Simulation summary

At the r²SCAN level, BaPdSi3 (space group I4mm) shows a percent change of axes for 1 percent of volume (a) of 0.29 and a percent change of axes for 1 percent of volume (c) of 0.42.

As measured, Sr3Fe2O5Br2 (I4/mmm) has a volume of 16.56 Å³/atom (diffraction). At the r²SCAN+U+rVV10 level, Sr3Fe2O5Br2 (space group I4/mmm) shows a volume of 16.5 Å³ per atom.

At the r²SCAN level, Bi2In4S9 (space group P-3c1) shows a thermal pressure at 300 K (a) of 2.2 MPa/K, a thermal pressure at 300 K (b) of 2.2 MPa/K and a thermal pressure at 300 K (c) of 2.3 MPa/K.

According to r²SCAN, MgInF5 (space group C2/c) has a highest mode slope of 8.5 cm-1/GPa, a highest mode Gruneisen parameter of 1.34, a least Gruneisen parameter of modes from 50 cm-1 of -11.5 and a bulk modulus of 94 GPa.

At the r²SCAN level, CaYbH2Cl2 (space group P4mm) (for T = 300 K) shows a cubic forces at classical thermal displacements percent of harmonic of 19, a four phonon percent of heat carrying phonons scattering of 10 and a tunnelling percent of conductivity of 4.

At the r²SCAN+U level, Sr2MnTaO6 (space group P21/c) (for T = 300 K) shows a median free path (heat carriers) of 13 nm, a median speed (heat carriers) of 2.7 km/s and a median lifetime (heat carriers) of 4.6 ps.

According to r²SCAN, Na2PdSe2 (space group Cmc21) has a largest shear thickness coupling k2 of 0.9 %, a largest clamped film e31f of 0.14 C/m² and a largest harvesting figure of 0.13 GPa.

According to r²SCAN+rVV10, Nd3AgSiSe7 (space group P63) has a mean on site force constant (Ag) of 94 N/m, a mean on site force constant (Nd) of 102 N/m, a mean on site force constant (Si) of 245 N/m and a mean on site force constant (Se) of 117 N/m.

According to r²SCAN, AgBi2Se3F (space group P21/m) has a strongest infrared line of 67 cm-1, a strongest infrared line's intensity of 634 km/mol, a total infrared intensity of 3938 km/mol and a highest polar longitudinal frequency of 260 cm-1.

At the r²SCAN+U level, La2MgVO6 (space group P21/c) shows a mean on site force constant (La) of 176 N/m, a mean on site force constant (Mg) of 194 N/m, a mean on site force constant (V) of 369 N/m and a mean on site force constant (O) of 172 N/m.

At the r²SCAN level, Ba3W2O9 (space group R-3c) (for T = 300 K) shows a lattice thermal conductivity (a) of 1.4 W/(m K), a lattice thermal conductivity (b) of 1.4 W/(m K) and a lattice thermal conductivity (c) of 1.7 W/(m K).

According to r²SCAN, ZnS2O7 (space group P-1) has a nearest neighbours (S–O) of 1.44 Å and a nearest neighbours (Zn–O) of 2.06 Å.

According to r²SCAN, La3CoAlS7 (space group P63) has a rms displacement at 298 K (La, c) of 0.103 Å, a rms displacement at 298 K (La, perpendicular to c) of 0.090 Å, a rms displacement at 298 K (Co, c) of 0.111 Å, a rms displacement at 298 K (Co, perpendicular to c) of 0.111 Å, a rms displacement at 298 K (Al, c) of 0.081 Å and a rms displacement at 298 K (Al, perpendicular to c) of 0.097 Å.

At the HSE06 + SOC level, RhSbP (space group P21/c) shows a undoped Seebeck coefficient (best conducting, 600 K) of 257 μV/K, a undoped Seebeck coefficient (best conducting, 900 K) of 241 μV/K, a undoped Seebeck coefficient (second, 600 K) of 425 μV/K, a undoped Seebeck coefficient (second, 900 K) of 286 μV/K, a undoped Seebeck coefficient (third, 600 K) of -6 μV/K and a undoped Seebeck coefficient (third, 900 K) of -87 μV/K.

According to r²SCAN, Na6CdO4 (space group P42/nmc) has a mean phonon frequency (Na) of 214 cm-1, a mean phonon frequency (Cd) of 121 cm-1 and a mean phonon frequency (O) of 328 cm-1.

At the r²SCAN level, RbScO2 (space group P63/mmc) (for T = 300 K) shows a lattice thermal conductivity within one 100 nm grain (a) of 7.8 W/(m K), a lattice thermal conductivity within one 100 nm grain (b) of 7.8 W/(m K) and a lattice thermal conductivity within one 100 nm grain (c) of 3.5 W/(m K).